Simulation summary

When chalcopyrite copper thiogallate is calculated with HSEsol (remark: without LO-TO splitting), the maximum zone-center phonon frequency (no LO-TO splitting) is 376 cm^-1. Experiment gives CuGaS2 (I-42d) a highest zone-centre phonon of 372 cm⁻¹ (chalcopyrite, Raman spectroscopy).
When hausmannite (manganomanganic oxide) is calculated with LDA (remark: without LO-TO splitting), the maximum zone-center phonon frequency (no LO-TO splitting) is 630 cm^-1. In experiments on Mn3O4 (I41/amd), the highest zone-centre phonon is 660 cm⁻¹ (tetragonal spinel, single crystal, 300 K, Raman scattering).
We ran PBEsol, harmonic, on the crystal relaxed again in that on Ti₂InC MAX phase (remark: without LO-TO splitting) and found that its maximum zone-center phonon frequency (no LO-TO splitting) is 651 cm^-1.
We ran r2SCAN+rVV10 on rock-salt SrSe (Fm-3m) (remark: without LO-TO splitting) and found that its maximum zone-center phonon frequency (no LO-TO splitting) is 140 cm^-1. When it is measured, the zone-centre TO phonon is 141 cm⁻¹.
When rhombohedral rubidium chlorate (R3m) is calculated with LDA (remark: without LO-TO splitting), the maximum zone-center phonon frequency (no LO-TO splitting) is 936 cm^-1.
We ran r2SCANh on rutile zinc(II) fluoride (remark: without LO-TO splitting) and found that its maximum zone-center phonon frequency (no LO-TO splitting) is 528 cm^-1. In experiments on it, the highest zone-centre phonon is 522 cm⁻¹ (rutile, single crystal, B2g mode).
When NaCl-type lithium hydride is calculated with PET-MAD, harmonic, on a structure that the potential relaxed and DFT didn't (remark: without LO-TO splitting), the maximum zone-center phonon frequency (no LO-TO splitting) is 605 cm^-1. In experiments on it, the highest zone-centre phonon is 592 cm⁻¹ (zone-centre TO phonon).
When hcp Mg (P63/mmc) is calculated with LDA (remark: without LO-TO splitting), the maximum zone-center phonon frequency (no LO-TO splitting) is 258 cm^-1. When it is measured, the highest zone-centre phonon is 7.23 THz (hcp, 290 K, Γ3+ mode, from force-constant fit to measured phonon data).
We ran PBE0 on orthorhombic magnesium ferrite (Imma) (remark: without LO-TO splitting) and found that its maximum zone-center phonon frequency (no LO-TO splitting) is 719 cm^-1.
When rhombohedral dibismuth tritelluride is calculated with SCAN (remark: without LO-TO splitting), the maximum zone-center phonon frequency (no LO-TO splitting) is 140 cm^-1. In experiments on Bi2Te3 (R-3m), the highest zone-centre phonon is 132.1 cm⁻¹ (Raman).
When HgCl (I4/mmm) is calculated with LAK (remark: without LO-TO splitting), the maximum zone-center phonon frequency (no LO-TO splitting) is 255 cm^-1. In the lab, it shows a highest zone-centre phonon of 279 cm⁻¹ (Raman and infrared spectroscopy).
When layered lithium cobalt dioxide is calculated with r2SCAN0 (remark: without LO-TO splitting), the maximum zone-center phonon frequency (no LO-TO splitting) is 656 cm^-1. As measured, LiCoO2 (R-3m) has a highest zone-centre phonon of 595 cm⁻¹ (rhombohedral layered, Raman spectroscopy).